DFT results

Q: What does LAK give for calcium squarate in I4_1/amd (uniaxial strain ∥ [100]: -0.8%)?
A: The calculated minimum direct band gap is 4.453 eV.

Task: estimate the GGA-PBEsol result for scheelite-type lutetium orthovanadate (uniaxial strain ∥ [110]: +2%).
Answer: calculated bandgap 2.40 eV
Experimentally, unstrained LuVO4 (I41/amd) has a band gap of 3.8 eV (single crystal).

Q: What does HSE06+D3 give for LuHBrI in P-3m1 (P-3m1 order with 10% unlike pairs)?
A: The calculated bandgap is 4.16 eV.

Task: estimate the GGA-PBEsol result for niobium diarsenide in C2/m.
Answer: mean atomic volume 17.7 Å³ per atom
Experimentally, it has a volume of 18.01 Å³/atom (295 K, diffraction).

Task: estimate the SevenNet-0 (machine-learned potential) result for Rh5Mn in P4/mmm (remark: doubtful: it relaxed to a cell whose proportions differ from the given one's by over 8%).
Answer: elastic tensor component C44 138.5 GPa, maximum phonon frequency at Γ (simulation cell) 239.7 1/cm, isotropic Poisson ratio (VRH) 0.350, polycrystalline longitudinal sound velocity 5.047 km s⁻¹, aggregate shear-wave velocity VS 2.422 km s⁻¹ and elastic-constant Debye temperature TD 338.0 K

Q: What does SCAN give for D022 NbPd3 (biaxial ε∥ = +2.4%, (001) plane)?
A: The mean atomic volume is 15.4 Å³ per atom.
In the lab, unstrained NbPd3 (I4/mmm) shows a volume of 14.90 Å³/atom (diffraction).

Task: estimate the MS1 result for BiSbO2Se in Cmmm (-0.75% biaxial strain in the (001) plane).
Answer: mean atomic volume 17.7 Å³ per atom

Task: estimate the mBEEF result for NbW2S3Te3 in Cm.
Answer: electronic density of states near the Fermi level (within about 0.2 eV) 0.386 states/eV per atom